## HgGa4As4S in R3m
r2SCAN results
calculated smallest direct gap: 0.687 eV

## BeZn4S3Te2 in R3m, +1% biaxial strain in the (10-10) plane
HSE06 results
calculated smallest direct gap: 1.256 eV
energy relative to the unstrained cell: 1.568 meV/atom
mean in-plane stress, positive in tension: 1.122 GPa

## ordered Ge0.375Si0.625 in R3m, -1.6% uniaxial strain along [0001]
PBEsol results
calculated smallest direct gap: 0.602 eV

## antimonselite (diantimony triselenide), -3% biaxial strain in the (010) plane
evGW0@r2SCAN results
calculated smallest direct gap: 1.314 eV
measured: unstrained Sb2Se3 (Pnma): smallest direct gap 1.22 eV

## AgCs2GaF6 in P-3m1, on the lattice of AgTl2GaF6
ωB97X results
calculated smallest direct gap: 10.36 eV

## LiNbO3-type magnesium titanium trioxide in R3c
HSE06 results
calculated smallest direct gap: 5.248 eV
hole mass (harmonic mean over directions): 1.886 m_e
measured: MgTiO3 (R-3): band gap 3.7 eV (298 K)

## InGa3PSb2As in Pmm2, -3% uniaxial strain along [001], other dimensions held
M06-SX results
calculated smallest direct gap: 0.720 eV

## TlPbTeI in R3m
rSCAN results
calculated smallest direct gap: 1.394 eV

## stannite-type Cu2CdSnTe4, +1.6% uniaxial strain along [001], other dimensions held
r2SCAN+rVV10 results
remark: doubtful: the gap is so narrow that the bands may be crossed or inverted
calculated smallest direct gap: 0.124 eV

## InGa3P3Sb in R3m, -0.5% biaxial strain in the (0001) plane
r2SCANh results
calculated smallest direct gap: 0.506 eV

## YGa3N4 in I-42m, on the lattice of InGa3N4
HSE06 results
calculated smallest direct gap: 3.513 eV

## wurtzite GaAs in P63mc, -1.5% biaxial strain in the (11-20) plane
r2SCAN results
calculated smallest direct gap: 0.944 eV
measured: unstrained GaAs (F-43m): band gap 1.43 eV (bulk)

## LiAgAl2Se4 in I-42m, +3.6% shear strain between [110] and [001]
SCAN results
calculated smallest direct gap: 2.071 eV

## Fr2BaSrF6 in Fm-3m, +2% biaxial strain in the (111) plane
HISS results
calculated smallest direct gap: 8.364 eV
energy relative to the unstrained cell: 2.685 meV/atom
mean in-plane stress, positive in tension: 0.915 GPa

## Cu2CdSiSe4 in Pmn21
HSE06 results
calculated smallest direct gap: 1.590 eV

## YAlWO6 in P312
Hartree-Fock results
calculated smallest direct gap: 13.09 eV

## Cd4SSe2Te in P-4m2, at 4 GPa
B1WC results
calculated smallest direct gap: 1.411 eV

## NaMg2AlTe4 in I-42m, at 1.5 GPa
PBEsol results
calculated smallest direct gap: 2.085 eV

## AgGa5Te8 in P-42m
HSE06 results
calculated smallest direct gap: 1.048 eV

## Sr4Au4As3P in Imm2, -1% biaxial strain in the (001) plane
r2SCAN results
calculated smallest direct gap: 0.508 eV

## cubic antiperovskite Mg3NSb, +1.6% biaxial strain in the (001) plane
HSE06 results
calculated smallest direct gap: 1.403 eV
measured: Mg3NSb (Pm-3m): smallest direct gap 1.3 eV (film, 295 K, optical absorption onset)

## ordered Ga0.5Al0.5N in P2/m
GW (G₀W₀@HSE06) results
calculated smallest direct gap: 4.280 eV

## LiBeP in P4/nmm, +1.5% uniaxial strain along [001]
GW (G₀W₀@PBE) results
calculated smallest direct gap: 2.421 eV

## Ba2HFI2 in P-4m2, -0.8% uniaxial strain along [110]
PBEsol results
calculated smallest direct gap: 3.403 eV

## RbKZn2Sb2 in P-3m1
HSE06 results
calculated smallest direct gap: 1.175 eV

## Zn3Ga3Te2SeI3 in P31m, on the lattice of Hg3Ga3Te2SeI3
MS-PBEl results
calculated smallest direct gap: 1.345 eV

## In3GaAl2P6 in Pmm2
GW (G₀W₀@r2SCAN) results
calculated smallest direct gap: 2.401 eV

## H in Pa-3
RS-DDH results
calculated smallest direct gap: 15.45 eV
measured: H2 (solid, P63/mmc): optical gap 10.9 eV (electronic excitation threshold at zero pressure)

## trirutile-type MgBi2O6
r2SCAN results
remark: doubtful: the gap is so narrow that the bands may be crossed or inverted
calculated smallest direct gap: 0.102 eV
measured: band gap 1.66 eV (trirutile, powder, UV-Vis diffuse reflectance)

## LiZrPdGa in F-43m
PBEsol results
calculated smallest direct gap: 1.228 eV

## CaCd2ZnSe4 in R3m, at 4 GPa
evGW0@PBEsol results
calculated smallest direct gap: 1.905 eV

## Mg2AgAlSe4 in I-42m, +1.6% biaxial strain in the (001) plane
HISS results
calculated smallest direct gap: 3.355 eV
energy relative to the unstrained cell: 1.995 meV/atom
mean in-plane stress, positive in tension: 0.777 GPa